compound, space group, case, expt., method, result
MnFe3O5, "Cmcm, #63", -, -, r²SCAN+U, modulus of elasticity in shear 64 GPa; elastic modulus (E) 172 GPa
FeMo3S4, "P-1, #2", -, -, DFT-r2SCAN, "maximum local magnetic moment 3.28 μ_B; volume magnetization μ_0M 0.00 T; lowest energy among non-FM spin configurations, referenced to FM -24 meV per magnetic atom"
RbYTe2, "P63/mmc, #194", -, -, DFT-r2SCAN, bulk modulus K 30 GPa
Ta2O3(TeO3)2, P21/c, -, -, DFT-HSE06, calculated bandgap 4.70 eV
YMnGe, "Pnma, #62", -, volume 19.69 Å³/atom (diffraction), DFT-r2SCAN, volume 20.0 Å3/atom
ThAlSi2, "P-3m1, #164", -, -, DFT-r2SCAN, ρλ figure of merit 18.9 10⁻¹⁶ Ω m²; best-axis ρλ product 14.5 10⁻¹⁶ Ω m²; resistivity–mean free path product along the least favorable axis 48.7 10⁻¹⁶ Ω m²; spin polarization of the current (negative for minority spin) 0.00 %
β-bismuth monoiodide, -, -, -, r²SCAN+rVV10, bulk modulus K 16 GPa
CrB-type VB, Cmcm, (111) surface, -, DFT-r2SCAN, electron work function 4.65 eV
Mn6CoRu, "Cmmm, #65", -, -, r²SCAN+DMFT at 600 K with a fixed double counting, magnetic-ion share of the DMFT DOS at the gap edge where that share is smaller (0 if gapless or if a wide band sets the gap) 0.00 %; average long-lived magnetic moment of the Mn atoms from DMFT 2.85 μ_B
Ti3Ta2B6, "Cmmm, #65", -, -, DFT-r2SCAN, E_form -0.96 eV atom⁻¹
FeCo5Ga4, "P4/mmm, #123", -, -, DFT-r2SCAN, bulk modulus K 186 GPa
montebrasite (LiAl(PO4)(OH)), -, window: 2800 4000, -, DFT-r2SCAN, position of the strongest Raman peak between 2800 and 4000 cm⁻¹ 3543 cm-1; absolute Raman efficiency of the dominant line in the 2800–4000 cm⁻¹ window 37.6 10⁻⁹ per cm and steradian; total Raman scattering efficiency in the 2800–4000 cm⁻¹ range (excluding LO modes) 37.6 10⁻⁹ per cm and steradian; fraction of the full spectrum's integrated Raman intensity due to the strongest line from 2800 to 4000 cm⁻¹ 30 %; ω_max(Γ) without LO-TO splitting 3550 cm-1
Mg3NbRh4, Pmmm, -, -, DFT-r2SCAN, magnetic moment 0.00 μB per atom
RbNaPbO3, P21/m, -, -, r²SCAN+rVV10, crystallographic density D_x 6.14 g/cm³; formation energy with respect to competing phases 73 meV/atom; cohesive energy 3.65 eV atom⁻¹
LaMg2Ni, "Cmcm, #63", -, -, "r²SCAN+DMFT at 600 K with a fixed double counting, paramagnetic", DMFT bandgap E_g in the PM phase 0.0 eV; DMFT mass enhancement 1.05; Sommerfeld parameter γ per f.u. in dynamical mean-field theory (DMFT) 5.9 mJ/(mol K²); maximum DMFT instantaneous local moment √⟨m_z²⟩ 0.90 μ_B; maximum persistent local magnetic moment along one axis in the paramagnetic state (DMFT) 0.02 μ_B
magnesium molybdate (MgMoO4), "P-1, #2", -, "MgMoO4 (C2/m): band gap 4.97 eV (single crystal, optical absorption edge)", DFT-HSE06, calculated bandgap 3.99 eV